{"formula": "FeNiB2", "sg": "P2_1/m, no. 11", "case": "2:2 superlattice", "xc": "MACE-MPA-0 (machine-learned potential)", "V/N [Å³/atom]": 7.9}
{"formula": "K2TeCl6", "sg": "Fm-3m", "xc": "PET-OMat-S (machine-learned potential)", "V/N [Å³/atom]": 31.1, "experiment": "volume = 28.96 Å³/atom (diffraction)"}
{"formula": "AlGaSb2", "sg": "P-4m2", "xc": "PET-OMat-S (machine-learned potential)", "V/N [Å³/atom]": 30.1}
{"formula": "SnPbSeTe", "sg": "P4/mmm", "xc": "SevenNet-l3i5 (machine-learned potential)", "V/N [Å³/atom]": 31.8}
{"formula": "Ni4Co", "sg": "I4/m, no. 87", "xc": "SevenNet-l3i5 (machine-learned potential)", "V/N [Å³/atom]": 10.8}
{"formula": "ordered HfGe0.5Si0.5O4", "sg": "I-4, no. 82", "xc": "DFT-r2SCAN", "V/N [Å³/atom]": 9.9}
{"formula": "delta-HfN", "xc": "PET-OMat-S (machine-learned potential)", "V/N [Å³/atom]": 11.6, "experiment": "volume = 11.53 Å³/atom (diffraction)"}
{"formula": "ordered Sc0.5In0.5N", "sg": "P3m1, no. 156", "case": "3:3 superlattice", "xc": "PET-OMAD-S (machine-learned potential)", "V/N [Å³/atom]": 14.5}
{"formula": "cubic MoO3", "xc": "LAK", "V/N [Å³/atom]": 13.9, "experiment": "MoO3 (Pnma): volume = 12.69 Å³/atom (diffraction)"}
{"formula": "ordered Ta0.5Nb0.5Se0.5S0.5Te", "sg": "P3m1, no. 156", "case": "1:1 superlattice", "xc": "rev-vdW-DF2", "V/N [Å³/atom]": 23.9}
{"formula": "ordered Al0.5Ga0.5P0.75As0.25", "sg": "Pm, no. 6", "case": "2:2 superlattice", "xc": "DFT-PBE", "V/N [Å³/atom]": 21.5}
{"formula": "SnPbCSi", "sg": "Pm", "case": "4 + 4 superlattice", "xc": "PET-OMAD-S (machine-learned potential)", "V/N [Å³/atom]": 22.3}
{"formula": "α-MnSO4", "xc": "DFT-PBE", "V/N [Å³/atom]": 12.7, "experiment": "volume = 12.09 Å³/atom (diffraction)"}
{"formula": "fcc La", "xc": "PET-MAD-S 1.6 (machine-learned potential)", "V/N [Å³/atom]": 36.2, "experiment": "volume = 37.13 Å³/atom (diffraction)"}
{"formula": "cassiterite (SnO2)", "xc": "PET-OMat-S (machine-learned potential)", "V/N [Å³/atom]": 12.6, "experiment": "volume = 11.92 Å³/atom (diffraction)"}
{"formula": "TaSnS2", "sg": "P6_3/mmc, no. 194", "xc": "PET-MAD-S 1.6 (machine-learned potential)", "V/N [Å³/atom]": 21.1, "experiment": "volume = 20.49 Å³/atom (diffraction)"}
{"formula": "ordered CdS0.5Te0.25Se0.25", "sg": "Pm, no. 6", "case": "1:1 superlattice", "xc": "PET-MAD-S 1.6 (machine-learned potential)", "V/N [Å³/atom]": 28.5}
{"formula": "ordered Cs0.5Rb0.5Br", "sg": "P4/mmm, no. 123", "case": "1:1 superlattice", "xc": "DFT-PBE", "V/N [Å³/atom]": 39.6}
{"formula": "CsNaTe", "sg": "P4/nmm, no. 129", "xc": "PET-MAD-S 1.6 (machine-learned potential)", "V/N [Å³/atom]": 40.1}
{"formula": "ordered CsI0.5Br0.5", "sg": "Pmma, no. 51", "case": "2:2 superlattice", "xc": "PET-OMat-S (machine-learned potential)", "V/N [Å³/atom]": 46.8}
{"formula": "ordered HgS0.5Se0.5", "sg": "P-4m2, no. 115", "xc": "PET-MAD-S 1.6 (machine-learned potential)", "V/N [Å³/atom]": 27.9}
{"formula": "ZrBr4", "sg": "P2/c, no. 13", "xc": "PET-OMAD-S+D3(BJ) (machine-learned potential)", "V/N [Å³/atom]": 29.5}
{"formula": "Al3Ga3Sb2As4", "sg": "Pm, no. 6", "case": "1:1 superlattice", "xc": "PET-OMAD-S (machine-learned potential)", "V/N [Å³/atom]": 24.8}
{"formula": "HfSnH4", "sg": "R-3m, no. 166", "xc": "DFT-r2SCAN", "V/N [Å³/atom]": 11.6}
{"formula": "RbCaYTe3", "sg": "Cmcm, no. 63", "xc": "DFT-PBE", "V/N [Å³/atom]": 40.3}
{"formula": "MoN", "sg": "P6_3/mmc, no. 194", "xc": "DFT-PBEsol", "V/N [Å³/atom]": 9.8, "experiment": "MoN (P63mc): volume = 10.01 Å³/atom (diffraction)"}
{"formula": "Sn2Si2CGe3", "sg": "Pmm2, no. 25", "xc": "MACE-MPA-0 (machine-learned potential)", "V/N [Å³/atom]": 21.6}
{"formula": "paraelectric SbSI", "sg": "Pnma, no. 62", "xc": "r²SCAN+D3(BJ)", "V/N [Å³/atom]": 30.1, "experiment": "volume = 29.73 Å³/atom (diffraction)"}
{"formula": "ordered Mo0.5W0.5N", "sg": "P3m1, no. 156", "case": "4:4 superlattice", "xc": "SevenNet-0 (machine-learned potential)", "V/N [Å³/atom]": 10.3}
{"formula": "ordered Cs0.5K0.5AlF4", "sg": "P-4m2, no. 115", "case": "1:1 superlattice", "xc": "DFT-PBEsol", "V/N [Å³/atom]": 17.9}
{"formula": "TaMoS4", "sg": "Cm, no. 8", "xc": "rVV10", "V/N [Å³/atom]": 19.1}
{"formula": "ordered In0.5Al0.5Sb0.5As0.5", "sg": "Pm, no. 6", "case": "1:1 superlattice", "xc": "PET-OMAD-S+D3(BJ) (machine-learned potential)", "V/N [Å³/atom]": 27.6}